crystal, symmetry, system, theory, remark, result, observed
BaZrTe₆, Amm2, -0.75% biaxial strain in the (001) plane, rev-vdW-DF2, doubtful, D(E) averaged from about 0.2 eV below to about 0.2 eV above E_F 0.334 states/eV per atom, -
NaLiB2O4, I-4, at 6 GPa, PBE, -, volume change -3.695 %, -
ZrNb₅N₆, R32, "+4.5% biaxial strain in the (10-10) plane, other dimensions held", r2SCAN, "doubtful: the average over energy may be far from the value at the Fermi level itself, and can even change the other way", D(E) averaged from about 0.4 eV below to about 0.4 eV above E_F 0.295 states/eV per atom, -
VMoN2, P63/mmc, -0.8% biaxial strain in the (0001) plane, PBEsol, -, D(E) averaged from about 0.2 eV below to about 0.2 eV above E_F 0.297 states/eV per atom, -
NaAlTe₂, I4/mcm, "-1.5% biaxial strain in the (001) plane, other dimensions held", GLLB-SC, doubtful, m_h* (harmonic average over directions) 0.505 m_e, -
magnetite (Fe3O4), Fd-3m, +1.2% biaxial strain in the (001) plane, SevenNet-0 (machine-learned potential), not the ground state, volume 11.3 A^3/atom, unstrained Fe3O4 (Fd-3m): volume = 10.57 Å³/atom (diffraction)
NiHfO₃, R3c, -, PBEsol, -, largest single-site spin moment (m_max) 1.383 μ_B, -
BaSr₂Sn₃O₉, Cmmm, -, PBE, doubtful, m_h* (harmonic average over directions) 1.035 m_e, -
ordered GeZr₀.₅Ti₀.₅O₃, I4mm, -, SCAN, -, conduction-band effective mass 0.43 m_e, -
Cd₃SSeTe, Cc, -, PET-OMAD-S+D3(BJ) (machine-learned potential), -, Hill-averaged shear modulus G_H 14.22 GPa; Young's modulus (Voigt–Reuss–Hill average) 39.24 GPa; largest normal-mode wavenumber at the simulation cell's Brillouin-zone center 281.1 cm-1; relative energy vs. the Cm ordering with 71% heteroatomic pairs -0.693 meV atom⁻¹, -
Cd₂FeClBr₅, P3m1, -, PBE+rVV10L, -, D(E) averaged from about 0.2 eV below to about 0.2 eV above E_F 0.405 states/eV per atom; spin polarisation in the vicinity of the Fermi level -100 %; largest single-site spin moment (m_max) 3.505 μ_B, -
W3RuN4, P3m1, -, PET-OMat-S (machine-learned potential), -, heat of formation -0.05 eV atom⁻¹, -
ordered PbS₀.₂₅Se₀.₇₅, R3̄m, "+2% uniaxial strain along [11-20], other dimensions held", PBEsol, -, mean nearest-neighbor separation 3.014 Å; minimum distance from S to its nearest neighbors 2.963 Å; longest center-to-vertex distance in the S coordination polyhedron 3.002 Å, -
ordered Sn₀.₅Ge₀.₅O₂, -, "two-dimensional crystal, +1.6% uniaxial strain along a shortest lattice vector, other dimensions held", PBE, -, IP 8.26 eV, -
α-cristobalite silicon dioxide, -, -, PBE, -, volume 14.9 A^3/atom, "volume = 14.27 Å³/atom (296 K, diffraction)"
HfNF, F4̄3m, -, LDA, doubtful, m_h* (harmonic average over directions) 1.280 m_e, -
CuAu-ordered In₀.₅Ga₀.₅P, -, -, GFN1-xTB (tight binding), -, "elastic constant C44 42.20 GPa; isotropic Poisson ratio (VRH) 0.306; empirical Vickers hardness estimate 4.871 GPa; speed of sound (longitudinal, polycrystalline) 5.205 km s⁻¹; polycrystalline transverse sound velocity 2.754 km s⁻¹; Debye temperature derived from elastic moduli 317.5 K", -
Na8Ti3SnO12, C2, -, LDA, -, computed electronic band gap 2.89 eV, -
CrTiN₂, P4/mmm, -, SevenNet-l3i5 (machine-learned potential), -, "elastic constant C44 61.91 GPa; isotropic Poisson ratio (VRH) 0.324; speed of sound (longitudinal, polycrystalline) 7.645 km s⁻¹; polycrystalline transverse sound velocity 3.903 km s⁻¹; Debye temperature derived from elastic moduli 619.6 K", -
Nb₂W₂Mo, I4/mmm, +4.5% biaxial strain in the (001) plane, SCAN, -, computed electronic band gap 0.00 eV, -
ZnZrSb₂, R3m, -, PBEsol, -, computed electronic band gap 0.19 eV, -
Sn4SSe3, P4/mmm, on the lattice of Pb4SSe3, r2SCAN, -, mean nearest-neighbor separation 3.026 Å; mean Sn-site bond distance (CN = 6) 3.065 Å, -
ordered InSe₀.₁₂₅S₀.₁₂₅Te₀.₇₅, Cmm2, +1% uniaxial strain along [001], PBE, -, E_strain 0.253 meV atom⁻¹; uniaxial stress σ (positive in tension) 0.268 GPa, -
In₃Br₂I, P6̄m2, -, PBE, doubtful, ⟨ε_∞⟩ 6.934; long-wavelength index of refraction (isotropic average) 2.633, -